According to RPBE, CoCu (P63/mmc) has a calculated energy band gap of 0.0 eV.
At the WC level, a two-dimensional crystal of Pt4SeS7 shows a calculated energy band gap of 1.7 eV.
At the HSE06 level, Pb2SnSeTe2 (Imm2) shows a calculated energy band gap of 0.6 eV.
At the PBE level, HfTa7C5 (R3m) shows a calculated energy band gap of 0.0 eV.
According to LDA, a two-dimensional crystal of beta-InSe (P63/mmc, hexagonal) (2-layer-thick film) has a calculated energy band gap of 0.9 eV. Experiment gives bulk InSe (P63/mmc) a band gap of 1.27 eV (300 K, optical absorption).
According to HSE06@PBE, a two-dimensional crystal of GeTe has a calculated energy band gap of 1.3 eV.
According to revPBE, L12 Zn3Ti (Pm-3m, cubic) has a calculated energy band gap of 0.0 eV.
According to LDA (VWN), GeBi2Se2Te2 (R3m, rhombohedral) (remark: doubtful: the gap is so narrow that the bands may be crossed or inverted) has a calculated energy band gap of 0.1 eV.
According to HSE03, Sc2Ge2S5 (P-3m1, trigonal) has a calculated energy band gap of 1.2 eV.
According to HSE06, α-Ge has a calculated energy band gap of 0.3 eV.
At the HSE06@PBE level, Cd3S2Se (P3m1, trigonal) shows a calculated energy band gap of 1.5 eV.
According to optB88-vdW, a (110)-oriented film of Pd (ca. 8 Å thick, outermost palladium exchanged for platinum) has a calculated energy band gap of 0.0 eV.